{"formula": "RuWO4", "sg": "I41md, no. 109", "xc": "hybrid DFT (HSE06)", "calculated E_gap [eV]": 1.0}
{"formula": "KRhSSe", "sg": "R3m, no. 160", "xc": "PET-MAD-S 1.6 (machine-learned potential)", "minimum optical phonon frequency ω_min at the Γ point (imaginary modes negative) [cm⁻¹]": 105.7, "orientation-averaged phonon thermal conductivity at room temperature [W/m·K]": 6.913, "in-plane (⊥ c) lattice thermal conductivity at room temperature [W/m·K]": 9.058, "c-axis lattice thermal conductivity at room temperature [W/m·K]": 2.623, "average κ_L at room temperature (isotopically pure) [W/m·K]": 7.025}
{"formula": "ScTa2Al4", "sg": "I4/mmm", "xc": "DFT-PBEsol", "minimum optical phonon frequency ω_min at the Γ point (imaginary modes negative) [cm⁻¹]": 126.0, "ab-plane electron-phonon resistivity at room temperature [uOhm cm]": 25.17, "phonon contribution to the c-axis resistivity at room temperature [uOhm cm]": 19.27, "electron-phonon coupling strength λ": 0.289, "electron mean free path λ (300 K) [nm]": 8.293}
{"formula": "Cu3AsS4", "sg": "P-43m, no. 215", "xc": "SOGGA", "remark": "without LO-TO splitting", "maximum zone-center phonon frequency (no LO-TO splitting) [cm⁻¹]": 335}
{"formula": "HfRu2P2", "sg": "I4/mmm", "xc": "hybrid DFT (HSE06)", "electronic DOS in a window of about ±0.2 eV centered on the Fermi energy [states/eV per atom]": 0.256}
{"formula": "CdZnSn2As4", "sg": "I-4, no. 82", "xc": "hybrid DFT (HSE06)", "E_form [eV/atom]": -0.2}
{"formula": "Au", "sg": "Fm-3m", "xc": "EAM (force field)", "mean atomic volume [Å³/atom]": 17, "experiment": "volume 16.96 Å³/atom (diffraction)"}
{"formula": "In3AlAs2Sb2", "sg": "Pmm2, no. 25", "case": "+1% uniaxial strain along [010]", "xc": "evGW@r2SCAN", "calculated E_g (direct) [eV]": 0.509}
{"formula": "WHfMoO6", "sg": "P1, no. 1", "xc": "DFT-PBEsol", "remark": "not the ground state", "minimum optical phonon frequency ω_min at the Γ point (imaginary modes negative) [cm⁻¹]": 72.30}
{"formula": "La2YRh3C6", "sg": "C2, no. 5", "xc": "PBEsol+DMFT", "calculated E_gap [eV]": 0.0}
{"formula": "Mg2Ga2Se5", "sg": "P-3m1, no. 164", "xc": "rev-vdW-DF2", "mean atomic volume [Å³/atom]": 24}
{"formula": "MgCd2ZnSO3", "sg": "Pm, no. 6", "case": "+1.6% uniaxial strain along [010]", "xc": "hybrid DFT (HSE06)", "maximum first-shell bond length around magnesium [Å]": 2.091, "mean transverse normal strain [%]": -0.548}